DFT (PBEsol) run on MgZn₂O₃ (I-4m2), (001) plane strained biaxially by +2.4% finished: cell volume per atom = 11.9 Å3/atom
PET-OMat-S+D3(BJ) (machine-learned potential) run on C40 tungsten silicide finished: lowest zone-center optical phonon frequency (negative if imaginary) = 145.5 cm-1
DFT (PBE) run on D019 Fe3Sn (P63/mmc), spins ferromagnetic finished: lattice parameter along the a axis = 5.463 Å, c lattice constant = 4.311 Å, ρ_calc = 8.531 g cm⁻³, average nearest-neighbor distance = 2.536 Å; vs experiment: Fe3Sn (P63/mmc): a = 5.462, c = 4.354 Å (powder X-ray diffraction)
rVV10 run on GeSb₂S₂Te₂ (R3m), (0001) plane strained biaxially by +3% finished: energy relative to the unstrained structure = 12.20 meV per atom, mean in-plane normal stress in the tension-positive convention = 2.235 GPa
PET-OMat-S (machine-learned potential) run on CdZn₃Se₄ (P3m1) (remark: without LO-TO splitting) finished: top zone-centre optical mode = 224 cm-1
GFN1-xTB (tight binding) run on GaAlP₂ (R3m), (0001) plane strained biaxially by -1.5% finished: energy relative to the unstrained structure = 3.660 meV per atom, mean in-plane normal stress in the tension-positive convention = -1.769 GPa
MACE-MPA-0+D3(BJ) (machine-learned potential) run on rock salt zinc(II) oxide finished: arithmetic mean of the Voigt and Reuss shear moduli = 73.43 GPa, E_Hill = 195.8 GPa, E − EZB = 86.50 meV per atom; vs experiment: ZnO (P63mc): shear modulus = 45.6 GPa (polycrystal, 298 K), Young's modulus = 129 GPa (approximate, value used for microwire)
DFT (PBEsol) run on GeSiO4 (P-421m), +2.4% biaxial strain in the (100) plane finished: c lattice constant = 5.731 Å, ρ_calc = 5.119 g cm⁻³, average nearest-neighbor distance = 1.823 Å, minimum first-shell coordination distance d_min of Si = 1.806 Å, maximum first-shell Si–neighbour separation r_max = 1.848 Å, out-of-plane strain ε⊥ for the (100) orientation = -2.365 %
PET-OMAD-S (machine-learned potential) run on YScInN3 (Cmmm) finished: cell volume per atom = 12.8 Å3/atom
DFT (PBEsol) run on monoclinic aluminium niobate, -0.5% strain applied along the [001] axis finished: maximum first-shell O–neighbour separation r_max = 2.178 Å, average strain perpendicular to the loading direction = 0.149 %
DFT-LDA run on CuZnGaSb₂ (Pmmm) (remark: doubtful) finished: DOS(EF) = 0.441 states/eV per atom
hybrid DFT (HSE06) run on VNBr (Cmmm), at 6 GPa finished: highest spin magnetic moment among all atomic sites = 1.209 μ_B